crystal	space group	case	method	remark	V/N [Å3/atom]	measured
MoPdGeSi	Pmn2₁	-	r²SCAN+D3(BJ)-ATM	-	15.1	-
LiZnP	P6₃mc	-	WC	-	14.7	LiZnP (F-43m): volume 16.08 Å³/atom (diffraction)
Ti₄AlC₂Se	P6̄m2	-	HSE12	-	13.4	-
Hf₂Ti₃MoN₆	P3̄m1	-	r2SCAN	-	10.3	-
ZrPtSn	F-43m	-3% uniaxial strain along [001]	PBEsol	-	20.9	-
Hf2Cr3Mn	R-3m	+2.4% uniaxial strain along [11-20]	r2SCAN	-	14.5	-
BeMgCd2Te4	P-42m	+0.8% biaxial strain in the (001) plane	PET-OMAD-S (machine-learned potential)	-	30.7	-
GaN	P42/mnm	-	PBEsol	-	11.9	GaN (P63mc): volume 11.52 Å³/atom (diffraction)
KCu₃S₂	P3̄m1	-	LDA	doubtful: it relaxed to a cell whose proportions differ from the given one's by over 8%	20.3	KCu3S2 (C2/m): volume 18.23 Å³/atom (diffraction)
Mg₄Pd₃In	P4/mmm	-	r²SCAN+D3(BJ)	-	16.7	-
ZrTiZnIn	P4mm	-	TPSS	-	18.3	-
MnHfF₆	Fm3̄m	-	TPSS	-	17.4	-
In₃Ga₂AlSb₆	P4̄m2	-	r2SCAN	-	32.0	-
W₃Cu	Pm3̄n	-	r2SCAN	-	14.9	-
AlRh₆Si₄	P6̄m2	-	PET-MAD-S 1.6 (machine-learned potential)	-	13.8	-
ZrGaGe2	I4/mmm	-	HSE06	-	17.7	-
NbW₂	Fd3̄m	-	r²SCAN+rVV10	-	17.3	-
RuSi₂	Fm3̄m	-	OFR2	-	14.9	-
Lu₄O₄H₃F	Pm	-	r2SCAN	-	11.9	-
CdZn₂Te₃	P3m1	at 1.5 GPa	PBEsol	-	29.0	-
TiN	P63/mmc	-	r2SCAN	-	9.8	TiN (Fm-3m): volume 9.51 Å³/atom (diffraction)
Mg2ZnCdTe4	Pm	-1.2% biaxial strain in the (001) plane	PBEsol	-	31.8	-
ScZrZn2	Fm-3m	-	HSE06	-	18.6	-
HfP2O6F2	P-3m1	-	HSE06+D3	-	13.9	-
AsFCl2	Cm	at 3 GPa	r²SCAN+D3(BJ)	-	21.3	-
In₂Bi₂Se₅	P3̄m1	-	LDA	-	25.7	-
MgGe₅	P6̄2m	-	r2SCAN	-	18.7	-
CuAlTe2	Pm	at 2 GPa	r²SCAN+D3(BJ)-ATM+SOC	-	24.6	-
Ta₂Nb₂AsN₃	Pmm2	-	r2SCAN	-	12.4	-
Ba₃Lu₂S₆	I4/mmm	-	LDA	-	27.4	-
InBiO₂	P6₃/mmc	-3.6% biaxial strain parallel to (112̄0)	optB88-vdW	-	16.6	-
HgMoO₄	C2/c	[100] axis strained uniaxially by +0.8%	r2SCAN	-	13.8	unstrained HgMoO4 (C2/c): volume 13.58 Å³/atom (diffraction)